Computed values

Task: estimate the PBEsol result for an ultrathin sheet of ordered HfS1.4Se0.6 (space group Cm) (layer count 2).
Answer: electron affinity (EA) 5.2 eV

Q: What does HSE06 give for the (11-20) surface of InB3N4 (space group P3m1) (6.9 Å film)?
A: The average nearest-neighbor distance is 1.584 angstrom, the film thickness measured between the outermost atomic centers is 6.742 angstrom and the minimum nearest-neighbour distance is 1.405 angstrom.

Q: What does PBEsol give for a neutral tin vacancy defect (Vac_Sn) (site 2 of 3) in Ni2InSn (space group Pmm2) (supercell of 24 atoms)?
A: The average DOS within approximately ±0.4 eV of the Fermi level is 0.549 states/eV per atom.

Q: What does HLE17 give for Au substituting for V in MgVO3 (space group Cmcm) (25% Au)?
A: The total spin moment per cell is 2 Bohr magnetons and the maximum local spin moment is 1.069 Bohr magnetons.

Q: What does HSE06 give for tin at the arsenic position (Sn_As) (site 3 of 5) in Ga6PAs5 (space group Pm) (1 out of 10)?
A: The calculated max. energy gap near EF is 0.574 eV and the calculated energy of the lowest unoccupied state relative to the highest occupied state is 0.000 eV.

Q: What does r2SCAN give for Ta3Ru4Al (space group P4/mmm)?
A: The average DOS within approximately ±0.2 eV of the Fermi level is 0.575 states/eV per atom.

Task: estimate the HSE06 result for CdCoO2 (space group P4/mmm) (remark: doubtful).
Answer: calculated band gap Eg 1.2 eV

Task: estimate the r2SCAN result for ordered NpAs0.75P0.25 (space group Im-3m).
Answer: calculated band gap Eg 0.0 eV

Q: What does r2SCAN-L give for C40 TiSi2 (space group P6222)?
A: The average DOS within approximately ±0.4 eV of the Fermi level is 0.415 states/eV per atom.

Q: What does r2SCAN give for CrAsSe (space group P213)?
A: The compression modulus is 89 GPa.

Task: estimate the HISS result for In6AlN7 (space group R3m).
Answer: calculated max. energy gap near EF 1.605 eV and calculated energy of the lowest unoccupied state relative to the highest occupied state 1.605 eV

Q: What does v2-sregTM give for Ti substituting for Hf in ScHfZr6 (space group Amm2) (1 in 4)?
A: The average DOS within approximately ±0.4 eV of the Fermi level is 0.996 states/eV per atom.

Task: estimate the PBEsol+DMFT result for a (110) slab of full-Heusler TiFe2Si (6.0 Å thick film).
Answer: calculated band gap Eg 0.0 eV
As measured, TiFe2Si (full Heusler L2_1, Fm-3m) has a band gap of 0.4 eV (film, 300 K, optical absorption).

Task: estimate the TASK result for a (10-10) slab of Zr2Ta3Ir (space group P63/mmc) (9.5 Å thick film).
Answer: E_vac − EF 3.4 eV

Q: What does LAK give for Ta2NbSbO10 (space group Pm) (remark: doubtful)?
A: The directional harmonic mean hole mass ⟨1/mh*⟩⁻¹ is 4.862 m0.

Task: estimate the HSE12s result for a (11-20) thin film of ordered InP0.75Sb0.25 (~11 Å slab cut parallel to {110} of the cubic parent structure, with Bi occupying the outermost Sb sites).
Answer: calculated minimum direct band gap 1.353 eV

Task: estimate the HISS result for the (100) surface of RbAgO2 (space group C2/c) (13.1 Å film).
Answer: electron affinity (EA) 2.8 eV

Task: estimate the r2SCAN result for the (100) surface of Ag4Zn (space group C2/m) (9.5 Å film).
Answer: E_surf 1.1 J m-2

Q: What does r2SCAN+rVV10 give for Al substituting for Ti in V2Ti2O7 (space group C2/m) (1 in 6)?
A: The total spin moment per cell is 11 Bohr magnetons and the maximum local spin moment is 1.597 Bohr magnetons.

Q: What does GW (G0W0 from PBE) give for CoPTe (space group Pca21)?
A: The calculated minimum direct band gap is 1.056 eV.

Q: What does r2SCAN+SOC give for antimony at the platinum position (Sb_Pt) (site 1 of 2) in D024 TiPt3 (1 out of 24)?
A: The average DOS within approximately ±0.4 eV of the Fermi level is 0.588 states/eV per atom.

Task: estimate the HSE06 result for CaRu2As2 (space group I4/mmm).
Answer: average DOS within approximately ±0.2 eV of the Fermi level 0.207 states/eV per atom

Task: estimate the HSE06 result for a (010) slab of Ca2CdBi2 (space group Cmc21) (17.5 Å thick film).
Answer: calculated minimum direct band gap 0.638 eV

Q: What does HSE06 give for molybdenum at the vanadium position (Mo_V) (15-fold site) in V6Cr7 (space group R-3m) (1 out of 24)?
A: The substitutional energy is 0.0 eV.